trigonal Mo2W2TaC5 (#156) was studied in DFT (r2SCAN), where its resistivity from phonons at 300 K (in the basal plane) equals 17.98 μΩ cm, its resistivity from phonons at 300 K (along c) equals 73.97 μΩ cm, its electron-phonon coupling constant λ equals 0.305 and its electrons' mean free path at 300 K equals 9.911 nm. tetragonal AlAg2Au2 (#139) (on the lattice of Pd2Ag2Al) was studied in DFT (PBEsol), where its resistivity from phonons at 300 K (in the basal plane) equals 3.691 μΩ cm, its resistivity from phonons at 300 K (along c) equals 4.696 μΩ cm, its electron-phonon coupling constant λ equals 0.219 and its electrons' mean free path at 300 K equals 25.64 nm. TiZrCu (I4mm) was studied in DFT (PBEsol), where its resistivity from phonons at 300 K (in the basal plane) equals 25.71 μΩ cm, its resistivity from phonons at 300 K (along c) equals 29.82 μΩ cm, its electron-phonon coupling constant λ equals 0.311 and its electrons' mean free path at 300 K equals 6.279 nm. In experiments on Co2LaB2 (I4/mmm) at ambient pressure, the resistivity is 70 μΩ cm (polycrystal, 300 K, DC four-probe). Within DFT (r2SCAN), tetragonal Co2LaB2 (#139) (at 12 GPa) is found to have a resistivity from phonons at 300 K (in the basal plane) of 22.11 μΩ cm, a resistivity from phonons at 300 K (along c) of 12.99 μΩ cm, an electron-phonon coupling constant λ of 0.316 and an electrons' mean free path at 300 K of 8.301 nm. Within DFT (r2SCAN), YNi2P2 (P-3m1) (on the lattice of ScNi2P2) is found to have a resistivity from phonons at 300 K (in the basal plane) of 19.53 μΩ cm, a resistivity from phonons at 300 K (along c) of 23.00 μΩ cm, an electron-phonon coupling constant λ of 0.429 and an electrons' mean free path at 300 K of 6.533 nm. trigonal Hf2O (#164) was studied in DFT (PBEsol), where its resistivity from phonons at 300 K (in the basal plane) equals 31.48 μΩ cm, its resistivity from phonons at 300 K (along c) equals 11.56 μΩ cm, its electron-phonon coupling constant λ equals 0.330 and its electrons' mean free path at 300 K equals 8.501 nm. Within DFT (r2SCAN), YLaRu2Sn2 (P4mm) is found to have a resistivity from phonons at 300 K (in the basal plane) of 54.89 μΩ cm, a resistivity from phonons at 300 K (along c) of 73.70 μΩ cm, an electron-phonon coupling constant λ of 0.365 and an electrons' mean free path at 300 K of 4.099 nm. As measured, unstrained Pt (Fm-3m) has a resistivity of 9.8 μΩ cm (293 K, conductivity), a resistivity of 10.6 μΩ cm (bulk) and an electron–phonon coupling constant of 0.6 (empirical, from tunnelling, Tc and specific heat). Within DFT (PBEsol), Pt (Fm-3m) (+2% uniaxial strain along [001]) is found to have a resistivity from phonons at 300 K (in the basal plane) of 8.034 μΩ cm, a resistivity from phonons at 300 K (along c) of 7.816 μΩ cm, an electron-phonon coupling constant λ of 0.539 and an electrons' mean free path at 300 K of 5.826 nm. tetragonal SnCuY (#129) was studied in DFT (r2SCAN), where its resistivity from phonons at 300 K (in the basal plane) equals 26.80 μΩ cm, its resistivity from phonons at 300 K (along c) equals 40.05 μΩ cm, its electron-phonon coupling constant λ equals 0.239 and its electrons' mean free path at 300 K equals 9.778 nm. Within DFT (r2SCAN), PdAlO2 (P63/mmc) is found to have a resistivity from phonons at 300 K (in the basal plane) of 2.733 μΩ cm, a resistivity from phonons at 300 K (along c) of 58.59 μΩ cm, an electron-phonon coupling constant λ of 0.065 and an electrons' mean free path at 300 K of 59.68 nm. hexagonal RuBe2 (#194) was studied in DFT (PBEsol), where its resistivity from phonons at 300 K (in the basal plane) equals 41.07 μΩ cm, its resistivity from phonons at 300 K (along c) equals 36.15 μΩ cm, its electron-phonon coupling constant λ equals 0.625 and its electrons' mean free path at 300 K equals 2.986 nm. Within DFT (PBEsol), hexagonal Mg2Ge (magnesium germanide) (#189) is found to have a resistivity from phonons at 300 K (in the basal plane) of 67.89 μΩ cm, a resistivity from phonons at 300 K (along c) of 22.23 μΩ cm, an electron-phonon coupling constant λ of 0.451 and an electrons' mean free path at 300 K of 6.967 nm. tetragonal PtPd3 (#139) (on the lattice of Rh3Pt) was studied in DFT (r2SCAN), where its resistivity from phonons at 300 K (in the basal plane) equals 9.463 μΩ cm, its resistivity from phonons at 300 K (along c) equals 11.39 μΩ cm, its electron-phonon coupling constant λ equals 0.401 and its electrons' mean free path at 300 K equals 6.711 nm. Within DFT (r2SCAN), trigonal ZnY3Mg2 (#164) is found to have a resistivity from phonons at 300 K (in the basal plane) of 51.07 μΩ cm, a resistivity from phonons at 300 K (along c) of 55.19 μΩ cm, an electron-phonon coupling constant λ of 0.513 and an electrons' mean free path at 300 K of 2.939 nm. Within DFT (PBEsol), tetragonal LiTi2Sb3 (#115) (on the lattice of Ti2ZnSb3) is found to have a resistivity from phonons at 300 K (in the basal plane) of 71.31 μΩ cm, a resistivity from phonons at 300 K (along c) of 116.4 μΩ cm, an electron-phonon coupling constant λ of 0.438 and an electrons' mean free path at 300 K of 2.717 nm. Within DFT (r2SCAN), tetragonal Ga3PtLa (#107) is found to have a resistivity from phonons at 300 K (in the basal plane) of 24.58 μΩ cm, a resistivity from phonons at 300 K (along c) of 32.93 μΩ cm, an electron-phonon coupling constant λ of 0.518 and an electrons' mean free path at 300 K of 6.368 nm. hexagonal ordered Al0.5In0.5Ni (#194) was studied in DFT (r2SCAN), where its resistivity from phonons at 300 K (in the basal plane) equals 5.728 μΩ cm, its resistivity from phonons at 300 K (along c) equals 7.243 μΩ cm, its electron-phonon coupling constant λ equals 0.188 and its electrons' mean free path at 300 K equals 16.25 nm. Within DFT (r2SCAN), trigonal Al2LaSrSi2 (#164) is found to have a resistivity from phonons at 300 K (in the basal plane) of 47.82 μΩ cm, a resistivity from phonons at 300 K (along c) of 98.41 μΩ cm, an electron-phonon coupling constant λ of 0.542 and an electrons' mean free path at 300 K of 4.788 nm. hexagonal ordered Zr2BTe0.5Se0.5 (#187) (on the lattice of Zr4C2TeSe) was studied in DFT (PBEsol), where its resistivity from phonons at 300 K (in the basal plane) equals 31.86 μΩ cm, its resistivity from phonons at 300 K (along c) equals 54.44 μΩ cm, its electron-phonon coupling constant λ equals 0.535 and its electrons' mean free path at 300 K equals 4.272 nm. Within DFT (PBEsol), trigonal Mo2Ti3Nb4 (#164) (remark: doubtful) is found to have a resistivity from phonons at 300 K (in the basal plane) of 57.47 μΩ cm, a resistivity from phonons at 300 K (along c) of 53.69 μΩ cm, an electron-phonon coupling constant λ of 1.146 and an electrons' mean free path at 300 K of 1.490 nm. trigonal AlIr (#156) was studied in DFT (r2SCAN), where its resistivity from phonons at 300 K (in the basal plane) equals 16.53 μΩ cm, its resistivity from phonons at 300 K (along c) equals 37.93 μΩ cm, its electron-phonon coupling constant λ equals 0.512 and its electrons' mean free path at 300 K equals 5.158 nm. tetragonal NiCuCa2Ge2 (#115) was studied in DFT (r2SCAN), where its resistivity from phonons at 300 K (in the basal plane) equals 21.73 μΩ cm, its resistivity from phonons at 300 K (along c) equals 104.4 μΩ cm, its electron-phonon coupling constant λ equals 0.408 and its electrons' mean free path at 300 K equals 5.545 nm. trigonal Al3RuIrMo3 (#156) was studied in DFT (r2SCAN), where its resistivity from phonons at 300 K (in the basal plane) equals 40.51 μΩ cm, its resistivity from phonons at 300 K (along c) equals 104.8 μΩ cm, its electron-phonon coupling constant λ equals 0.323 and its electrons' mean free path at 300 K equals 5.485 nm. V-phase AlSc2Si2 was studied in DFT (PBEsol), where its resistivity from phonons at 300 K (in the basal plane) equals 28.57 μΩ cm, its resistivity from phonons at 300 K (along c) equals 23.94 μΩ cm, its electron-phonon coupling constant λ equals 0.256 and its electrons' mean free path at 300 K equals 8.766 nm.